Calculated properties

1. Hf2Zr6ON [P4/mmm], P4/mmm order with 67% unlike pairs: rMS-RPBEl density of states within about 0.4 eV of the Fermi level 0.795 states/eV per atom
2. rock-salt AlN, -1% uniaxial strain along [110]: HSE12 calculated band gap 6.63 eV [measured: unstrained AlN (2H, P63mc): band gap = 6.2 eV (direct)]
3. CaFeIrGe2 [I-4m2], +1.5% biaxial strain in the (100) plane: r²SCAN magnetic moment 0.56 μB/atom
4. ordered Ta1.5Nb0.5O5 [P1], -3% uniaxial strain along [100]: evGW0@r2SCAN calculated smallest direct gap 4.776 eV
5. ordered Hf0.5Ti0.5O2 [Cmmm]: WC formation energy -3.27 eV/atom [measured: HfTiO4 (orthorhombic alpha-PbO2 type, disordered, Pbcn): formation enthalpy = -2034 kJ/mol, or -3.513 eV/atom (powder, 298 K, oxide-melt solution calorimetry with tabulated oxide enthalpies)]
6. Ti3Pt4Bi4 [I-42m]: HSE calculated smallest direct gap 1.505 eV
7. ReNb2WSe8 [P-6m2]: HSE (remark: doubtful: it includes the strain energy of another functional's geometry) formation energy -0.68 eV/atom
8. Pd10InHgSe2 [I4/mmm], +1% biaxial strain in the (001) plane: r²SCAN volume 16.7 Å³/atom
9. ordered Hf0.75Ti0.25Se2 [R-3m], at 3 GPa: r2SCAN+D3(BJ) volume 23.2 Å³/atom
10. BeTl2SiTe4 [Fmm2]: PET-OMat-S (machine-learned potential) volume 30.5 Å³/atom
11. TeAs2 [P-3m1]: HSE06+D3(BJ) calculated band gap 0.00 eV
12. LaCr2AlO6 [R3]: PBEsol+SOC (remark: not the ground state) largest spin moment on one atom 2.754 μB, largest orbital moment on one atom, in size 0.031 μB
13. V2Se3 [R-3c]: mBEEF density of states within about 0.2 eV of the Fermi level 0.848 states/eV per atom
14. TaPtSi [P-62m]: SevenNet-l3i5 (machine-learned potential) lowest optical phonon at the zone centre (negative if imaginary) 65.51 cm⁻¹
15. MoNiAg2Al6 [Amm2], -3% uniaxial strain along [100], other dimensions held: vdW-DF-cx density of states within about 0.2 eV of the Fermi level 0.336 states/eV per atom
16. CSe2 [R-3c]: HSE06+D3(BJ) calculated band gap 2.89 eV
17. NbWCo8 [P4/m]: WC calculated band gap 0.00 eV
18. Ru2Ni3Ag3 [Pmm2]: HSE12 calculated band gap 0.00 eV
19. Al2Ga2Sb3As [P3m1]: HSE (remark: doubtful: it includes the strain energy of another functional's geometry) formation energy -0.31 eV/atom
20. C2H6Hg [P21/c], +3.38% shear strain between [001] and [010]: r2SCAN+D3(BJ) calculated smallest direct gap 4.514 eV
21. Al2Te5 [C2/m]: BLYP density of states within about 0.2 eV of the Fermi level 0.456 states/eV per atom
22. Ti12Cu3Ni [I4/mmm]: GGA-PBEsol calculated band gap 0.00 eV
23. BiGa2AlN4 [Ama2]: optB88-vdW (remark: doubtful: it includes the strain energy of another functional's geometry) energy relative to the I-4 order 2.387 meV/atom
24. Ga4C2SSe [I-4], on the lattice of Al4C2SSe: M06-SX electron effective mass 0.30 m_e
25. BaYb2NiO5 [Immm]: HSE (remark: 4f moments left out) magnetic moment 0.22 μB/atom
26. ZnCdTe2 [P-4m2]: GGA-PBEsol electron effective mass 0.07 m_e
27. CuInSeS [C2], P1 order with 50% unlike pairs: GGA-PBEsol formation energy -0.40 eV/atom
28. ZrRuCoIn [F-43m]: r²SCAN lowest optical phonon at the zone centre (negative if imaginary) 190.7 cm⁻¹
29. Hf3Zr2Se7Te3 [P3m1]: r2SCAN+rVV10 density of states within about 0.4 eV of the Fermi level 0.182 states/eV per atom
30. Fe2AlB2 [Cmmm], +3.6% uniaxial strain along [100], other dimensions held: SCAN magnetic moment 0.60 μB/atom [measured: unstrained Fe2AlB2 (orthorhombic Fe2AlB2 type, Cmmm): saturation moment per atom = 0.5 μB (powder, SQUID magnetometry)]
31. Cs2Mg2Zn6As3P3 [Fmm2], Fmm2 order with 57% unlike pairs: r²SCAN volume 23.1 Å³/atom
32. La2Sc4P2S [Cm]: r²SCAN density of states within about 0.2 eV of the Fermi level 0.866 states/eV per atom